Computed values

crystal, symmetry, case, theory, remark, result, experiment
high quartz (O2Si), -, -, WC, -, volume 14 Å³ per atom, volume = 13.23 Å³/atom (diffraction)
ordered WS0.25Se1.75, #6, shear strain of +2.4% between the [010] and [001] directions, GFN1-xTB (tight binding), -, hole mass (harmonic mean over directions) 0.795 m_e; energy relative to the unstrained cell 0.549 meV/atom; shear stress 0.390 GPa, -
2H-Se2W, -, (0001)-plane biaxial strain: +1%, GW (G₀W₀@PBE), doubtful, calculated band gap 1.2 eV, unstrained Se2W (P63/mmc): band gap = 1.2 eV (indirect)
tetragonal Si2W, #139, -, revPBE, without LO-TO splitting, top optical phonon 438 cm⁻¹, "Si2W (I4/mmm): highest zone-centre phonon = 450 cm⁻¹ (film, Raman scattering)"
copper indium aluminum selenide (Cu2InAlSe4), #82, -, SevenNet-l3i5+D3(BJ) (machine-learned potential), -, volume 23 Å³ per atom, -
CoZnO2, R-3m, started as C2/m, PW91, -, net moment 0.8 μB per atom, -
Al3AsP2, #25, shear strain of +1.2% between the [001] and [100] directions, PBEsol, -, hole mass (harmonic mean over directions) 0.306 m_e, -
LaB6, Pm-3m, -, PBE, -, density of states within about 0.2 eV of the Fermi level 0.133 states/eV per atom, -
copper zirconium nitride (Cu2ZrN2), #164, -, PBE, doubtful: it includes the strain energy of another functional's geometry, energy of formation -0.4 eV per atom, -
PdNiSi, F-43m, -, PBE, -, density of states within about 0.2 eV of the Fermi level 0.607 states/eV per atom; mean Fermi velocity 6.699 10⁵ m/s, -
europium rhodium silicide (EuRh6Si4), #187, -, PBE+U, -, net moment 0.6 μB per atom, -
CdHgSTe, #156, -, MACE-MPA-0 (machine-learned potential), -, volume 32 Å³ per atom, -
AlAsGa4P4, #160, -, PBEsol, -, lattice constant a 3.880 Å; lattice constant c 47.52 Å; density 4.057 g/cm³; mean distance to the nearest neighbour 2.365 Å, -
Hf-Mn-Co compound Hf2MnCo, #139, -, r2SCAN, -, spin polarisation near the Fermi level 35.14 %; largest spin moment on one atom 0.870 μB, -
zirconium tin sulfide (ZrSn3S8), #166, (0001)-plane biaxial strain: +1.5%, PBE, -, volume 25 Å³ per atom, -
RbBaFeO3, Cmce, -, PBE+U, -, lattice constant a 5.953 Å; lattice constant b 11.82 Å; lattice constant c 13.04 Å, -
Ti-Co-Hg compound TiCo2Hg, #225, -, r2SCAN, -, Poisson's ratio (Hill average) 0.356; longitudinal speed of sound in a polycrystal 4.913 km/s; transverse speed of sound in a polycrystal 2.323 km/s; elastic Debye temperature 326.8 K, -
yttrium scandium nitride (YSc2N3), #12, ordered C2/m structure with 44% unlike-atom pairs, PET-OMAD-S+D3(BJ) (machine-learned potential), -, energy relative to the C2/m order with 50% unlike pairs -8.655 meV/atom, -
tin zinc telluride (SnZnTe2), #99, -, LDA, -, density of states within about 0.2 eV of the Fermi level 0.413 states/eV per atom; mean Fermi velocity 5.931 10⁵ m/s, -
chromium bromide (CrBr3), -, "isolated sheet, ε_biax = +1% in plane", r²SCAN+rVV10, -, largest spin moment on one atom 3.017 μB, -
GeO8Sc4, #12, -, MACE-MPA-0 (machine-learned potential), -, shear modulus (Hill average) 52.91 GPa; Young's modulus (Hill average) 137.7 GPa; Poisson's ratio (Hill average) 0.301; longitudinal speed of sound in a polycrystal 6.869 km/s; transverse speed of sound in a polycrystal 3.663 km/s; elastic Debye temperature 527.5 K, -
Cl4I2Li3Na3, #10, (100)-plane biaxial strain: -1.5%, PET-MAD-S 1.6+D3(BJ) (machine-learned potential), -, "energy relative to the unstrained cell 1.746 meV/atom; mean in-plane stress, positive in tension -0.871 GPa", -
HgPbSeTe, R3m, -, PBE+D3(BJ), -, calculated band gap 0.2 eV, -
FMg2ScSe3, #187, (0001)-plane biaxial strain: +1.5%, PBEsol, -, volume 18 Å³ per atom, -
ordered Sn0.375Si0.625, #15, uniaxial strain ∥ [100]: -1.2%, LDA, doubtful, mean electron mass 0.24 electron masses, -
vanadium carbide (VC), #187, (0001)-plane biaxial strain: -1%, LDA, -, "density of states within about 0.2 eV of the Fermi level 1.081 states/eV per atom; mean Fermi velocity 2.584 10⁵ m/s; largest spin moment on one atom 0.000 μB; energy relative to the unstrained cell 3.260 meV/atom; mean in-plane stress, positive in tension -6.100 GPa", -
magnesium zinc selenide (MgZn2Se3), #156, -, PBE, -, volume 25 Å³ per atom, -
half-Heusler BiLuNi, -, (001)-plane biaxial strain: -1%, PBE, without LO-TO splitting, top optical phonon 175 cm⁻¹, -
WSSe, P-3m1, -, optB88-vdW, -, lowest optical phonon at the zone centre (negative if imaginary) 24.85 cm⁻¹, -
NaLiCu2O4, P-1, +0.5% biaxial strain in the (010) plane, MACE-MPA-0 (machine-learned potential), -, volume 11 Å³ per atom, -
strontium lanthanum gallium oxide (SrLaGaO4), #107, "uniaxial [110] strain of +2%, laterally clamped", PBEsol, -, lowest optical phonon at the zone centre (negative if imaginary) 74.51 cm⁻¹; mean electronic relative permittivity 4.537; long-wavelength refractive index (mean over directions) 2.130, "unstrained SrLaGaO4 (tetragonal, I4/mmm): electronic permittivity = 4.54 (along a, infrared reflectance); unstrained SrLaGaO4 (alloy, I4/mmm): refractive index = 2.0189 (in the basal plane, ellipsometry at 488 nm)"
rubidium manganese oxide (Rb6Mn2O5), #12, -, PBE+U, -, energy of formation -1.5 eV per atom, -